Compound & Symmetry & Case & Method & Remark & Result & measured \\
\hline
Al$_{4}$Se$_{3}$S & P3m1 & ε_[11$\bar{2}$0] = +0.5%, uniaxial & DFT-HSE06 & - & computed band gap 1.74 eV & - \\
Ca$_{3}$Gd$_{2}$Al$_{9}$ & R3m & - & PBE+U & - & lattice constant a 5.596 Å; lattice constant c 34.20 Å & - \\
In$_{3}$Al$_{4}$P$_{3}$As$_{4}$ & R3m & (0001) biaxial strain, ε = -0.8% & DFT-PBEsol & doubtful & electron effective mass 0.09 m_e & - \\
WHfCAl & R3m & - & DFT-PBE & - & formation energy -0.33 eV/atom & - \\
ScGa$_{2}$AlN$_{4}$ & Pm & - & DFT-PBE & - & lowest optical phonon at the zone centre (negative if imaginary) 141.4 cm⁻¹ & - \\
thortveitite-type In2Ge2O7 & C2/m & +1.6% uniaxial strain along [100], other dimensions held & DFT-PBE & - & hole mass (harmonic mean over directions) 1.067 m_e; energy relative to the unstrained cell 1.728 meV/atom; uniaxial stress, positive in tension 3.087 GPa & - \\
AlTaO$_{4}$ & C2/m & (001) biaxial strain, ε = -1% & DFT-PBE & - & computed band gap 4.06 eV & - \\
InSb & P63/mmc & - & DFT-PBE & - & density of states at the Fermi level 0.559 states/eV per atom; mean Fermi velocity 8.332 10⁵ m/s; energy relative to the zinc blende structure 166.8 meV/atom & - \\
SiC & P$\bar{6}$m2 & - & DFT (LDA) & - & volume 10.6 Å³/atom & SiC (R3m): volume 10.33 Å³/atom (diffraction) \\
Ag3In3SnSb & Pmm2 & -1.2% uniaxial strain along [010] & DFT-r2SCAN & - & density of states within about 0.2 eV of the Fermi level 0.352 states/eV per atom & - \\
ZrTiN$_{2}$ & R$\bar{3}$m & - & PET-OMAD-S (machine-learned potential) & - & formation energy -1.92 eV/atom & - \\
Zn$_{3}$PAs & Cmme & - & DFT-PBEsol & - & volume 18.8 Å³/atom & - \\
HfTiN$_{2}$ & P4/mmm & - & SCAN & - & density of states within about 0.2 eV of the Fermi level 0.390 states/eV per atom; mean Fermi velocity 7.742 10⁵ m/s & - \\
CsCl-type RuAl & - & - & optB88-vdW & without LO-TO splitting & highest zone-center phonon 301 cm-1 & - \\
Co$_{4}$GeSi & P$\bar{6}$m2 & - & AM05 & - & density of states within about 0.2 eV of the Fermi level 1.068 states/eV per atom & - \\
Sn$_{2}$Si$_{3}$C$_{4}$Ge & Cm & (001) biaxial strain, ε = +2% & DFT-r2SCAN & - & energy relative to the unstrained cell 11.51 meV/atom; mean in-plane stress, positive in tension 6.033 GPa & - \\
GaP & R-3m & -1% biaxial strain in the (11-20) plane & DFT-r2SCAN & - & energy relative to the unstrained cell 2.477 meV/atom; mean in-plane stress, positive in tension -1.982 GPa & - \\
Ga$_{2}$B$_{3}$N$_{3}$P$_{2}$ & Cm & in the Al$_{2}$B$_{3}$N$_{3}$P$_{2}$ lattice & DFT-PBE & - & hole mass (harmonic mean over directions) 0.372 m_e & - \\
rock-salt SrO & Fm-3m & at 20 GPa & DFT-PBE & - & volume 15.0 Å³/atom & SrO (Fm-3m) at ambient pressure: volume 14.99 Å³/atom (diffraction) \\
SnHfS4 & P3m1 & - & PBE+D3(BJ) & - & hole mass (harmonic mean over directions) 0.909 m_e & - \\
Sn$_{7}$C$_{3}$Ge$_{4}$ & R3m & - & PET-MAD-S 1.6 (machine-learned potential) & - & bulk modulus 67 GPa & - \\
Ag$_{2}$NiSn & Pmm2 & (001) biaxial strain, ε = +3% & DFT-PBE & - & density of states within about 0.2 eV of the Fermi level 0.541 states/eV per atom; energy relative to the unstrained cell 8.757 meV/atom; mean in-plane stress, positive in tension 2.698 GPa & - \\
Be3CdO4 & Pm & - & HSE06@PBE & - & computed smallest direct gap 3.395 eV & - \\
Fe$_{6}$AgSn$_{4}$ & R$\bar{3}$m & - & WC & - & magnetic moment 1.12 μB/atom & - \\
Ni$_{4}$AlAs$_{3}$ & P$\bar{3}$m1 & P$\bar{3}$m1-type order, 25% pairs of dissimilar atoms & SevenNet-0 (machine-learned potential) & - & shear modulus (Hill average) 18.09 GPa; Young's modulus (Hill average) 51.93 GPa; highest zone-centre vibration of the computed cell 267.5 cm⁻¹; energy relative to the P-6m2 order -2.012 meV/atom; Poisson's ratio (Hill average) 0.435 & - \\
Hg$_{2}$ZnTe$_{3}$ & C2 & - & DFT-PBE & - & shear modulus (Hill average) 10.55 GPa; Young's modulus (Hill average) 25.86 GPa; Poisson's ratio (Hill average) 0.225; longitudinal speed of sound in a polycrystal 2.008 km/s; transverse speed of sound in a polycrystal 1.196 km/s & - \\
ScY$_{2}$AlN$_{4}$ & P$\bar{4}$2m & - & SevenNet-l3i5+D3(BJ) (machine-learned potential) & - & formation energy -1.48 eV/atom & - \\
WMo2VSe8 & P-6m2 & +1.5% biaxial strain in the (0001) plane & PBE+D3(BJ) & - & lattice constant a 3.331 Å; lattice constant c 25.07 Å; density 7.297 g/cm³; mean distance to the nearest neighbour 2.527 Å; shortest distance from Mo to its first shell of neighbours 2.536 Å; longest distance from Mo to its first shell of neighbours 2.537 Å & - \\
GaAlSe$_{3}$ & R$\bar{3}$ & - & DFT-PBEsol & - & bulk modulus 76 GPa & - \\
Lu$_{2}$GaAlO$_{6}$ & R3 & - & DFT-PBE & - & electron effective mass 0.38 m_e & - \\
HfCr$_{3}$N$_{4}$ & Pm$\bar{3}$m & - & DFT-PBEsol & not the ground state & density 8.494 g/cm³; mean distance to the nearest neighbour 2.121 Å; lattice constant a 4.242 Å; mean distance from the Cr site to its 6 nearest neighbours 2.121 Å & - \\
In$_{3}$Al$_{3}$N$_{4}$P$_{2}$ & P3m1 & at 6 gigapascals & DFT-r2SCAN & - & density of states within about 0.4 eV of the Fermi level 0.066 states/eV per atom & - \\